Calculated properties

compound  space group  case  functional  remark  result  measured
ScAlO$_{3}$  R3c  -  revPBE  -  theoretical VBM–CBM gap 4.79 eV  -
Nb2ReS6  -  isolated sheet  rSCAN  -  work function φ 5.94 eV  -
β-Cu$_{2}$P$_{2}$O$_{7}$  C2/m  -0.5% biaxial strain parallel to (100)  PBEsol  not the ground state  mean atomic volume 11.0 Å³ per atom  unstrained Cu2P2O7 (C2/m): volume 10.91 Å³/atom (diffraction)
ordered ZnS$_{0.5}$Se$_{0.5}$  P-4m2  +1% biaxial strain parallel to (001)  GLLB-SC  -  m$_{e}$* 0.15 m0  -
LiFeP  P4/nmm  ε_[110] = +1.5%, uniaxial  PET-OMAD-S (machine-learned potential)  -  mean atomic volume 13.0 Å³ per atom  -
Fe$_{2}$Pt  R32  keeping the Ru$_{2}$Pt lattice  r2SCAN+rVV10  -  magnetic moment 2.09 μB per atom  -
Al$_{2}$Ge$_{4}$O$_{11}$  P-1  ε_[010] = -1%, uniaxial  r2SCAN+D3(BJ)  -  first-shell O bond distance (max.) 1.937 angstrom; average lateral strain 0.327 %  -
Ta$_{2}$VCN$_{2}$  Pm  -  PBEsol  -  density of states within about 0.2 eV of the Fermi energy 0.284 states/eV per atom  -
ordered In$_{0.6}$Al$_{0.4}$P  R3m  -  PBE  -  incompressibility 68 GPa  -
ZrMoCoSi$_{2}$  I-4m2  -  MACE-MPA-0 (machine-learned potential)  -  mean atomic volume 15.2 Å³ per atom  -
Hf3S2Se2Te2  -  sheet  r2SCAN  -  density of states within about 0.2 eV of the Fermi energy 0.104 states/eV per atom  -
TiPtAl$_{2}$  Fm-3m  [110] axis strained by +1%, remaining dimensions unchanged  PBE  -  density of states within about 0.2 eV of the Fermi energy 0.686 states/eV per atom; Fermi-surface average of v$_{F}$ 2.895 10⁵ m/s; spin polarisation of the electronic states near the Fermi level 63.73 %; maximum atom-resolved spin moment 1.327 Bohr magnetons; energy difference ΔE with respect to the unstrained lattice 1.081 meV/atom; σ (uniaxial, tension positive) 2.166 GPa  -
AuSbZr$_{2}$O$_{6}$  P4/mmm  -  MACE-MPA-0 (machine-learned potential)  -  min. optical phonon freq. at Γ (imag. as negative) -232.2 cm-1  -
Ta$_{2}$TiVC$_{4}$  Pmmm  -1.6% biaxial strain parallel to (010)  PET-OMat-S (machine-learned potential)  -  mean atomic volume 10.3 Å³ per atom  -
ordered LuGa$_{0.5}$Al$_{0.5}$O$_{3}$  R3  -  r2SCAN  -  enthalpy of formation -3.13 eV atom⁻¹  -
GeHfO$_{4}$  Cmmm  -  PBE+U  -  orientationally averaged effective hole mass (harmonic average) 1.714 m0  -
L10 TaIr  -  -  r2SCAN  without LO-TO splitting  ω$_{max}$(Γ) 177 cm-1  -
Cs$_{6}$CuAgO$_{2}$  P-6m2  -  PBEsol  -  m$_{e}$* 0.56 m0  -
ordered Mg$_{0.75}$Zn$_{0.25}$Se  R-3m  -  rev-vdW-DF2  -  orientationally averaged effective hole mass (harmonic average) 0.578 m0  -
Ti$_{2}$NbVO$_{8}$  Pmmm  -1% biaxial strain parallel to (001)  PBE  -  density of states within about 0.4 eV of the Fermi energy 0.412 states/eV per atom; spin polarisation of the electronic states near the Fermi level 58.40 %; maximum atom-resolved spin moment 1.057 Bohr magnetons; energy difference ΔE with respect to the unstrained lattice 3.924 meV/atom; mean biaxial stress (tension positive) -5.682 GPa  -
TaMoSe$_{4}$  Pmmn  -1.5% biaxial strain parallel to (010)  PBE+D3(BJ)  -  lattice constant a 3.302 angstrom; unit cell dimension b 12.65 angstrom; c-axis lattice parameter 5.733 angstrom; ρ 8.222 g/cm³; average nearest-neighbor distance 2.544 angstrom; shortest Mo–X distance (X in the first shell) 2.537 angstrom  -
ordered SnHf$_{0.5}$Ti$_{0.5}$O$_{3}$  Amm2  ε_[001] = -2.4%, uniaxial  PBEsol  -  m$_{e}$* 0.95 m0  -
MnInAl  Fmmm  -  PBEsol  -  lattice constant a 5.531 angstrom; unit cell dimension b 8.414 angstrom; c-axis lattice parameter 9.145 angstrom; ρ 6.140 g/cm³; average nearest-neighbor distance 2.569 angstrom; shortest In–X distance (X in the first shell) 2.672 angstrom  -
In2GaBN4  Pm  -  SevenNet-0 (machine-learned potential)  -  mean atomic volume 12.1 Å³ per atom  -
PbTiO$_{3}$  Amm2  -  r2SCAN  -  mean atomic volume 12.6 Å³ per atom  PbTiO3 (P4mm): volume 12.62 Å³/atom (298 K, diffraction)
Cu2InGaO4  Pnnm  -  PBE  -  first-shell Cu bond distance (max.) 1.864 angstrom  -
ordered Ba$_{0.5}$Ca$_{0.5}$Mg$_{2}$P$_{2}$  P2/m  +2% biaxial strain parallel to (100)  r2SCAN  -  first-shell Ba bond distance (max.) 3.232 angstrom; strain perpendicular to the (100) plane -1.087 %  -
BaSrHf2O6  Pmm2  +3% biaxial strain in the (100) plane  HSE06@PBE  -  theoretical minimum direct energy gap 5.667 eV  -
MgZnO2  R-3m  -  PBE  -  enthalpy of formation -1.98 eV atom⁻¹  -
TiPtTe$_{4}$  P2/m  6 GPa  r2SCAN  -  theoretical VBM–CBM gap 0.00 eV  -
ordered In$_{0.5}$Ga$_{0.5}$S$_{0.25}$Se$_{0.75}$  P3m1  +2% biaxial strain parallel to (0001)  PBE+D3(BJ)  without LO-TO splitting  ω$_{max}$(Γ) 275 cm-1  -
Ta2VMoP4  Pm  -2% uniaxial strain along [010]  PET-OMAD-S (machine-learned potential)  -  mean atomic volume 14.6 Å³ per atom  -